{"compound": "orthorhombic Mg2VO3", "space_group": "Immm", "method": "DFT (PBEsol)", "volume [Å3/atom]": 9.3}
{"compound": "trigonal BaSrCa2O2Se2", "space_group": "P3m1", "method": "DFT (PBEsol)", "volume [Å3/atom]": 25.4}
{"compound": "HfIr2Cu", "space_group": "I4/mmm", "method": "DFT (PBEsol)", "remark": "without LO-TO splitting", "ω_max(Γ) [1/cm]": 186}
{"compound": "CsRbLiInH6", "space_group": "P3m1", "method": "DFT (r2SCAN)", "formation energy [eV atom⁻¹]": -0.20}
{"compound": "tetragonal CaSnN2", "space_group": "I-42d", "method": "hybrid DFT (HSE06)", "calculated bandgap [eV]": 2.40, "experiment": "CaSnN2 (R-3m): band gap = 2.3 eV (UV-vis diffuse reflectance)"}
{"compound": "KVBr6", "space_group": "C2/m", "method": "DD-r2SCANH", "calculated bandgap [eV]": 1.29}
{"compound": "LaCN2Br", "space_group": "P21/m", "method": "hybrid DFT (HSE06)", "calculated smallest valence-to-conduction band gap at the same k-point [eV]": 4.736}
{"compound": "tetragonal Fr5CuO2Te", "space_group": "P4/mmm", "method": "DFT (PBEsol)", "volume [Å3/atom]": 38.3}
{"compound": "HfZrO4", "space_group": "C2/m", "system": "on the lattice of HfTiO4", "method": "HISS", "calculated bandgap [eV]": 6.82}
{"compound": "trigonal YIn2S3", "space_group": "P-3m1", "method": "DFT (r2SCAN)", "formation energy [eV atom⁻¹]": -1.22}
{"compound": "trigonal Ga4N3P", "space_group": "P3m1", "method": "r2SCAN+SOC", "volume [Å3/atom]": 13.3}
{"compound": "tetragonal Mg4IrCu", "space_group": "I422", "system": "P = 2.5 GPa", "method": "PET-OMAD-S (machine-learned potential)", "minimum optical phonon frequency ω_min at the Γ point (imaginary modes negative) [1/cm]": 112.8}
{"compound": "BeCd2O3", "space_group": "Imm2", "method": "PET-OMat-S (machine-learned potential)", "Hill shear modulus [GPa]": 35.39, "E_VRH [GPa]": 95.99, "isotropic Poisson ratio (VRH)": 0.356, "longitudinal wave velocity of the polycrystalline aggregate [km/s]": 5.115, "polycrystalline transverse sound velocity [km/s]": 2.417, "Debye temperature ΘD from the average sound velocity [K]": 345.5}
{"compound": "tetragonal KMgSb", "space_group": "P4/nmm", "method": "DFT (r2SCAN)", "formation energy [eV atom⁻¹]": -0.74}
{"compound": "trigonal SrLaAu2P2", "space_group": "P-3m1", "method": "hybrid DFT (HSE06)", "volume [Å3/atom]": 22.8}
{"compound": "tetragonal Li2MgZnSb2", "space_group": "P-4m2", "method": "DFT (r2SCAN)", "calculated bandgap [eV]": 1.26}
{"compound": "ZrCu2Ga", "space_group": "P63/mmc", "system": "on the lattice of ZrCu2Sn", "method": "r2SCAN+SOC", "calculated bandgap [eV]": 0.00}
{"compound": "triclinic AlSb3Nb4O16", "space_group": "P1", "method": "DFT (r2SCAN)", "remark": "doubtful", "electron effective mass [m₀]": 1.46}
{"compound": "In4AsPBi2", "space_group": "I-4", "system": "-0.75% biaxial strain in the (001) plane", "method": "hybrid DFT (HSE06)", "volume [Å3/atom]": 31.8}
{"compound": "Cu2CoBr4", "space_group": "I-42m", "method": "SevenNet-0 (machine-learned potential)", "formation energy [eV atom⁻¹]": -0.39}
{"compound": "Pt3Al", "space_group": "Pm-3m", "system": "-3.6% biaxial strain in the (001) plane, other dimensions held", "method": "hybrid DFT (HSE06)", "calculated bandgap [eV]": 0.00}
{"compound": "Cu3Zn", "space_group": "P-6m2", "method": "DFT (r2SCAN)", "phonon contribution to the basal-plane electrical resistivity at 300 K [micro-ohm cm]": 3.972, "phonon-limited resistivity along the c axis at 300 K [micro-ohm cm]": 3.301, "EPC constant λ": 0.257, "electron mean free path at 300 K [nm]": 22.43}
{"compound": "monoclinic InCl2Br", "space_group": "Cm", "method": "rVV10", "volume [Å3/atom]": 28.7}
{"compound": "monoclinic CaAu2Sn2", "space_group": "P2_1/m", "method": "BEEF-vdW", "volume [Å3/atom]": 26.3}